Simulation summary

NiCu15 (P-6m2), neutral H interstitial, 48-atom cell / HSE06 / N(E) within ~0.4 eV of EF: 0.231 states/eV per atom
strontium silver telluride SrAg2Te2 (C2/c, No. 15), (001) surface plane, 6.8 Å thick layer / PBEsol / surface energy σ: 0.16 J/m2
AuAg4In (Cmmm), (100) surface, 6.1 Å film / PBEsol / work function φ: 4.45 eV
BiIn2GaS6 (P21/m), (010) surface, 7.6 Å film / HISS+SOC / VBM depth below vacuum: 7.39 eV
strontium ruthenium oxide SrRu2O6 (P-31m, No. 162), Ni_Ru defect, 1 in every 6 substituted / HSE06 / calculated gap between the highest occupied and lowest unoccupied levels: 0.000 eV
Ta2NbRu2Cu (P4mm), (110) surface, 4.3 Å film / PBEsol / work function φ: 4.45 eV
Bi2CuO4 (copper bismuthate) (I4/mmm, No. 139), (100) surface plane, 5.9 Å thick layer / PBEsol / work function φ: 4.70 eV [measured: Bi2CuO4 (P4/ncc): work function 5.79 eV (film, UPS secondary-electron cutoff)]
magnesium tin zinc oxide MgSnZn2O4 (Cm, No. 8), (010) surface plane, 8.4 Å thick layer / PBEsol (remark: doubtful: the cells may differ in a second way, such as a distortion that only some of them made, so their differences needn't come from the stated change) / calculated minimum direct energy gap: 1.197 eV
LaAgMo2O8 (I-4), Zn substituting for Ag, 1 in 4 / LDA (remark: doubtful) / total spin moment per cell: 0.332 Bohr magnetons / largest single-site spin moment (m_max): 0.077 Bohr magnetons
NiAs-type aluminum arsenide, Na_Al defect, 6.25% Na-doped / OFR2 / N(E) within ~0.4 eV of EF: 0.338 states/eV per atom
YPt6Ga intermetallic (P4/mmm, No. 123), Cu_Pt defect (next to 2 Ga, 8 Pt and 2 Y), 1 in every 24 substituted / r²SCAN+SOC (remark: doubtful: it includes the strain energy of another functional's geometry) / substitutional energy: 0.26 eV
Ge3Se12SiSn2 (P1, No. 1) / r2SCAN (remark: doubtful) / harmonic average of the effective mass of holes over crystal directions: 0.903 m_e